1. Cs2CuCl4 in Pnma: vdW-DF-cx longitudinal sound velocity 2.37 km/s, transverse elastic wave velocity 1.18 km/s, Debye temperature θ_D 122 K
2. thallium selenoiodide in P4/mnc, based on the r²SCAN-rVV10 crystal structure: PBE0 calculated minimum direct energy gap 2.51 eV; vs experiment: band gap = 1.86 eV (tetragonal, direct)
3. KNbO3 in Pm-3m: optB86b-vdW bulk modulus 185 GPa; vs experiment: KNbO3 (Amm2): bulk modulus = 142 GPa (high-pressure X-ray diffraction)
4. Ba6SbB3S12 in P21/c, on the r2SCAN+rVV10 structure: LC-ωPBE calculated minimum direct energy gap 8.14 eV
5. Heusler Pd2TiSn in Fm-3m: r2SCAN+rVV10 cell length a 6.394 Å; vs experiment: a = 6.335 Å (cubic MnCu2Al-type full Heusler, 300 K, powder XRD)
6. Ba2BiInSe5 in Cmc21: HSEsol heat of formation -1.39 eV atom⁻¹
7. Heusler Pd2HfIn: PBE cell length a 6.600 Å; vs experiment: a = 6.53 Å (L2_1 Heusler, polycrystal, powder XRD)
8. Ca5(PO4)3F in P63/m: PBE+D3 average volume per atom 12.5 Å³/atom; vs experiment: volume = 12.55 Å³/atom (diffraction)